{"formula": "orthorhombic WMo3S8", "sg": "Pmm2", "xc": "PET-OMAD-S+D3(BJ) (machine-learned potential)", "shear modulus (Hill average) [GPa]": 51.65, "Young's modulus (Hill average) [GPa]": 127.9, "Poisson's ratio (Hill average)": 0.238}
{"formula": "orthorhombic Pt2GaBi", "sg": "Pmmn", "xc": "SCAN", "density of states within about 0.2 eV of the Fermi level [states/eV per atom]": 0.377}
{"formula": "orthorhombic AuCu", "sg": "Pmmn", "xc": "DFT-PBEsol", "density of states within about 0.2 eV of the Fermi level [states/eV per atom]": 0.273, "mean Fermi velocity [10⁵ m/s]": 10.42}
{"formula": "tetragonal Sr2RuSnO6", "sg": "P4/mmm", "xc": "DFT-PBEsol", "remark": "doubtful", "density of states within about 0.2 eV of the Fermi level [states/eV per atom]": 0.392, "spin polarisation near the Fermi level [%]": 8.00, "largest spin moment on one atom [μB]": 0.965}
{"formula": "monoclinic HfSSe", "sg": "P2/m", "case": "ε_biax = -1.5% in the (100) plane", "xc": "B3LYP", "calculated smallest direct gap [eV]": 1.740}
{"formula": "orthorhombic ZrSnSe4", "sg": "Cmmm", "case": "at a pressure of 4.5 GPa", "xc": "DFT-r2SCAN", "volume [Å³/atom]": 25.5}
{"formula": "orthorhombic CoVSe4", "sg": "Cmmm", "case": "at a pressure of 10 GPa", "xc": "DFT (LDA)", "volume [Å³/atom]": 16.8}
{"formula": "orthorhombic BiSbS2I2", "sg": "Pmn21", "xc": "HSE06+D3(BJ)", "calculated band gap [eV]": 2.30}
{"formula": "rock-salt ZrN", "sg": "Fm-3m", "observed": "C44 = 138 GPa (295 K, neutron scattering), Poisson's ratio = 0.26, Debye temperature = 515 K (B1, calorimetric, computed per mole of metal atoms, not per mole of all atoms, low-temperature specific heat)", "xc": "PW91", "elastic constant C44 [GPa]": 122.6, "Poisson's ratio (Hill average)": 0.247, "longitudinal speed of sound in a polycrystal [km/s]": 7.975, "transverse speed of sound in a polycrystal [km/s]": 4.620, "elastic Debye temperature [K]": 663.3}
{"formula": "monoclinic W4S7Se", "sg": "Pm", "case": "+1% uniaxial deformation along [010]", "xc": "PBE+D3(BJ)", "lattice constant a [Å]": 5.473, "lattice constant b [Å]": 3.200, "lattice constant c [Å]": 12.21, "density [g/cm³]": 8.066, "mean distance to the nearest neighbour [Å]": 2.415, "shortest distance from Se to its first shell of neighbours [Å]": 2.526}
{"formula": "rhombohedral Sb2Se3", "xc": "PBE+D3(BJ)", "elastic constant C44 [GPa]": 29.93}
{"formula": "orthorhombic HfWSiPd", "sg": "Pmmm", "xc": "DFT-PBEsol", "density of states within about 0.2 eV of the Fermi level [states/eV per atom]": 0.558, "mean Fermi velocity [10⁵ m/s]": 3.307}